Calculated properties

K$_2$Cu$_2$SnTe$_4$ (potassium copper tin telluride) in Fmm2 was studied in r2SCAN+rVV10, where its cell volume per atom equals 28.9 Å3/atom. Within HSE06, wurtzite LiBr in P6$_3$mc is found to have a calculated energy band gap of 6.15 eV. As measured, LiBr (Fm-3m) has a band gap of 7.6 eV. Ca$_2$PbI$_6$ (calcium lead iodide) in R$\bar{3}$m was studied in optB86b-vdW, where its magnetization M equals 0.00 μB/atom. Nb2CSb2 in R-3m was studied in vdW-DF-cx, where its ρ equals 7.59 g/cm^3, its formation energy with respect to competing phases equals 61 meV atom⁻¹ and its D(E$_F$) equals 0.46 per eV per atom. Within HSE06, RbInP2S6 in P312 is found to have a calculated minimum direct energy gap of 3.21 eV and a ρ of 2.64 g/cm^3. LiCdBS3 in P31 was studied in r2SCAN, where its cell volume per atom equals 20.2 Å3/atom. KIO$_3$ in Pc was studied in r2SCAN, where its ρ equals 3.99 g/cm^3, its formation energy with respect to competing phases equals -95 meV atom⁻¹ and its cohesive energy equals 3.12 eV atom⁻¹. Experimentally, KIO3 (P1) has a density of 3.9 g/cm³ (293 to 298 K). Within r2SCAN, Y3AlO in Pm-3m is found to have a phonon-limited resistivity at 300 K along the most conductive direction (r2SCAN) of 31.24 uOhm cm. WMo2S6 in Cm was studied in HSE06, where its calculated energy band gap equals 1.39 eV. Within HSE06, LiMgH$_3$ (lithium magnesium hydride) in R3c is found to have a calculated energy band gap of 5.14 eV. NaTi$_2$O$_2$N in P$\bar{3}$m1 was studied in r2SCAN, where its calculated energy band gap equals 0.00 eV. Li$_3$Zn$_2$SbO$_6$ in C2/m was studied in HSE06, where its calculated energy band gap equals 4.55 eV. Within r2SCAN, Ba$_2$BiSbO$_6$ in R$\bar{3}$ is found to have a magnetization M of 0.00 μB/atom. Within LDA, HfO2 in Pmn21 is found to have a magnetization M of 0.00 μB/atom. O'-form P$_2$O$_5$ was studied in r2SCAN, where its static dielectric constant ε$_0$ equals 5.5. LiScAuAl intermetallic in F$\bar{4}$3m was studied in r2SCAN, where its ρ equals 6.98 g/cm^3, its formation energy with respect to competing phases equals -78 meV atom⁻¹ and its cohesive energy equals 3.86 eV atom⁻¹.